DFT results

Within PET-OMat-S (machine-learned potential), CrMnO<sub>4</sub> (chromium manganese oxide) (#65) (pressurized to 15 GPa) is found to have an average volume per atom of 9 Å^3/atom. In experiments on CrMnO4 (Cmcm) at ambient pressure, the volume is 12.84 Å³/atom (298 K, diffraction). CsScBr<sub>2</sub>Cl (#123) ((110) biaxial strain, ε<sub>∥</sub> = +2.25%, ε<sub>⊥</sub> = 0) was studied in DFT-PBEsol, where its mean nearest-neighbour (NN) spacing equals 2.866 angstrom, its distance from scandium to the closest atom in its first coordination shell equals 2.582 angstrom and its maximum first-shell Sc–neighbour separation r<sub>max</sub> equals 2.711 angstrom. TaNbV2N4 (Pmm2) (+1% biaxial strain in the (001) plane) was studied in PET-OMat-S (machine-learned potential), where its average volume per atom equals 10 Å^3/atom. Within vdW-DF-cx, intermetallic FeCoPdMn (#47) is found to have an electronic density of states near the Fermi level (within about 0.2 eV) of 0.874 states/eV per atom, an average v<sub>F</sub> of 3.099 10⁵ m/s, a near-E<sub>F</sub> spin polarization of -55.59 % and a largest on-site spin moment of 3.421 μB. Within DFT-HSE06, MnNiCl<sub>4</sub> (manganese nickel chloride) (#65) is found to have a net magnetization of 0.5 μ_B/atom. ordered Cd<sub>0.2</sub>Hg<sub>0.8</sub>Te (#119) was studied in r2SCANh, where its computed smallest direct gap equals 0.169 eV. Experiment gives Cd0.2Hg0.8Te (alloy, F-43m) a band gap of 0.15 eV (295 K, standard empirical value). ordered Sn<sub>0.25</sub>Ge<sub>0.25</sub>Si<sub>0.5</sub>O<sub>2</sub> (#143) was studied in MACE-MPA-0 (machine-learned potential), where its E<sub>f</sub> equals -2.3 eV/atom. Within PET-OMat-S (machine-learned potential), intermetallic Mn<sub>2</sub>Pt<sub>3</sub>Ni<sub>3</sub> (#99) is found to have an E<sub>f</sub> of -0.2 eV/atom.